DFT results

- Sc3ZnN [Cmmm, #65]: DFT (r2SCAN) unscreened Drude plasma energy 1.06 eV, minimum unscreened ħω_p over polarizations 0.86 eV, lowest plasmon energy ħω_pl 13.20 eV, solar-weighted absorptance of an optically thick sample 53 %, visible light transmission (VLT) through a 10 nm film 28 %, width of the photon-energy range with hyperbolic dispersion 0.00 eV
- CoSb3(PO4)6 [P1, #1]: r2SCAN+U modulus of the Co atomic spin moment with SO coupling 3.13 μB, net spin moment with SOC 4.00 μB per formula unit
- elpasolite K2NaScF6: DFT (r2SCAN) B/G 1.71, speed of sound (longitudinal) 5.43 km s⁻¹, transverse speed of sound 3.11 km s⁻¹, mean sound velocity vm 3.46 km s⁻¹, Debye temperature θD 417 K, lower limit of lattice thermal conductivity 1.1 W/m-K
- Ag2CdSiTe4 [I-42m]: r2SCAN+rVV10 shifted to the HSE06 gap computed absorption onset energy minus bandgap 0.07 eV, photon energy hν at the 10 per micron onset of direct absorption 2.03 eV, coefficient of direct absorption for 589 nm light 14 per μm, maximum theoretical PV efficiency for a 0.5-micrometer-thick absorber (direct absorption only) 30.1 %
- RbYBe2Cl8 [R-3, #148]: r2SCAN+rVV10 shifted to the HSE06 gap n⊥c (λ = 589 nm) 1.75, RI at 589 nm (along c) 1.76
- ordered Nb2Sn0.5Si0.5C [P-6m2, #187]: DFT (r2SCAN) R at λ = 450 nm 47 %, R at λ = 550 nm 53 %, R at λ = 633 nm 54 %, R at λ = 650 nm 53 %
- C4H6N11NaO2 [C2/c, #15]: r2SCAN+rVV10 shifted to the HSE06 gap photon energy hν at the 1 per micron onset of direct absorption 4.29 eV, computed absorption onset energy minus bandgap 0.14 eV, photon energy hν at the 10 per micron onset of direct absorption 4.36 eV, coefficient of direct absorption for 589 nm light 0.00 per μm, maximum theoretical PV efficiency for a 0.5-micrometer-thick absorber (direct absorption only) 0.0 %
- Zr4NiZn [I422, #97]: DFT (r2SCAN) worst-axis ρ0λ 14.1 ×10⁻¹⁶ Ω m²
- AgNbCl6 [C2/m, #12]: r2SCAN+rVV10 shifted to the HSE06 gap computed absorption onset energy minus bandgap 0.35 eV, photon energy hν at the 10 per micron onset of direct absorption 2.77 eV, coefficient of direct absorption for 589 nm light 0.00 per μm, maximum theoretical PV efficiency for a 0.5-micrometer-thick absorber (direct absorption only) 10.9 %
- Zr4CoRu3 [P4/mmm, #123]: DFT (r2SCAN) mean atomic volume 17.1 Å3/atom
- TaNiPt4 [Cmmm, #65]: DFT (r2SCAN) λ at the reflectance dip 520 nm, reflectance R(λ_dip) 57 %
- TiP2O7 [P21/c]: r2SCAN shifted to the HSE06 gap index of refraction at 589 nm for light polarized perpendicular to the ab-plane 1.74, index of refraction for a-polarized light (589 nm) 1.82, nb(589 nm) 1.83
- CeRu2Al10 [Cmcm, #63]: DFT (r2SCAN) formation energy per atom -0.56 eV per atom
- Sc3Mg2Zn2 [C2/m, #12]: DFT (r2SCAN) elastic modulus c44 41.8 GPa, elastic modulus c55 30.4 GPa, elastic modulus c66 40.9 GPa, elastic modulus c15 -19.4 GPa, elastic modulus c25 8.3 GPa, elastic modulus c35 8.5 GPa
- Hf2ZrZn3 [P4/mmm]: DFT (r2SCAN) Hf 5d partial density of states at the Fermi level per eV per Hf atom 0.30, Zr 4d partial density of states at the Fermi level per eV per Zr atom 0.29, Zn 3d partial density of states at the Fermi level per eV per Zn atom 0.005
- USb [R-3m, #166]: r2SCAN+rVV10 (remark: metallic, and in good metals electrons carry most of the heat) B/G 1.83, speed of sound (longitudinal) 3.35 km s⁻¹, transverse speed of sound 1.89 km s⁻¹, mean sound velocity vm 2.10 km s⁻¹, Debye temperature θD 199 K, lower limit of lattice thermal conductivity 0.40 W/m-K
- K2PtI6 [P4/mnc]: hybrid DFT (HSE06) computed E_gap 1.45 eV [experimental value: optical gap = 1.36 eV (powder)]
- LiAgCl2 [I-42d, #122]: DFT (r2SCAN) Li–Cl nearest-neighbor distance 2.36 Å, Ag–Cl nearest-neighbor distance 2.60 Å
- La2NiSnO6 [P2_1/c, #14]: hybrid DFT (HSE06) largest sphere-integrated Ni moment magnitude 1.72 μB
- TiTaNiAu [P4mm, #99]: DFT (r2SCAN) magnitude of the Ta quadrupole coupling constant 1154 MHz, frequency of the uppermost Ta NQR line 247 MHz, principal EFG component Vzz at the Ni site -3.81 ×10²¹ V/m², EFG asymmetry parameter η at the Ni site 0.00, magnitude of the Ni quadrupole coupling constant 14.9 MHz, frequency of the uppermost Ni NQR line 7.45 MHz
- Au5In6 [C2/m]: DFT (r2SCAN) width of the photon-energy range with hyperbolic dispersion 0.00 eV, mean interband ε″ (800–2500 nm) 69
- Ra4CaCl10 [I4/m, #87]: r2SCAN+rVV10 Ca–Cl nearest-neighbor distance 2.98 Å, Ra–Cl nearest-neighbor distance 3.20 Å
- Ba2AgZn3Sb4 [P-4m2, #115]: r2SCAN+rVV10 principal EFG component Vzz at the Ba site 1.04 ×10²¹ V/m², EFG asymmetry parameter η at the Ba site 0.66, magnitude of the Ba quadrupole coupling constant 5.95 MHz, frequency of the uppermost Ba NQR line 3.18 MHz, principal EFG component Vzz at the Ag site 0.90 ×10²¹ V/m², EFG asymmetry parameter η at the Ag site 0.00
- TlAg(SeO3)2 [C2/c, #15]: DFT (r2SCAN) mean atomic volume 15.3 Å3/atom
- Rb2ZnTe2 [Ibam, #72]: r2SCAN+SOC r2SCAN+SOC band gap 2.36 eV
- Hf2ZrAu6 [C2/m]: DFT (r2SCAN) mean Bader atomic volume of hafnium 13.3 Å³, mean Bader atomic volume of zirconium 13.1 Å³, mean Bader atomic volume of gold 21.5 Å³
- Nb6Mo5Cu [Immm, #71]: DFT (r2SCAN) interband part of Im ε(ω) at a photon energy of 0.5 eV 132, interband part of Im ε(ω) at a photon energy of 0.75 eV 88, interband part of Im ε(ω) at a photon energy of 1 eV 67, interband part of Im ε(ω) at a photon energy of 1.25 eV 52, interband part of Im ε(ω) at a photon energy of 1.5 eV 41, interband part of Im ε(ω) at a photon energy of 2 eV 31
- RaUO3 [Imma, #74]: r2SCAN+U occupation n_6d per U atom 1.5, normalized first moment of the occupied U 6d projected density of states about the VBM -4.93 eV, occupation n_5f per U atom 2.8, normalized first moment of the occupied U 5f projected density of states about the VBM -1.32 eV, occupation n_2p per O atom 4.9, normalized first moment of the occupied O 2p projected density of states about the VBM -4.14 eV
- Ru2Si [Cm, #8]: DFT (r2SCAN) C_abs/V of a small sphere in water (400–700 nm) 10 μm²/μm³, C_abs/V of a small sphere in water (700–1350 nm) 3.7 μm²/μm³
- Sr3Au9Ga2 [Immm, #71]: DFT (r2SCAN) worst-axis ρ0λ 24.1 ×10⁻¹⁶ Ω m²
- Ca3Mg7Pt4 [C2/m, #12]: DFT (r2SCAN) elastic modulus c44 37.7 GPa, elastic modulus c55 22.6 GPa, elastic modulus c66 34.5 GPa, elastic modulus c15 -4.6 GPa, elastic modulus c25 2.4 GPa, elastic modulus c35 -1.0 GPa
- GaMoO4F [P4/nmm, #129]: r2SCAN+SOC r2SCAN+SOC band gap 3.42 eV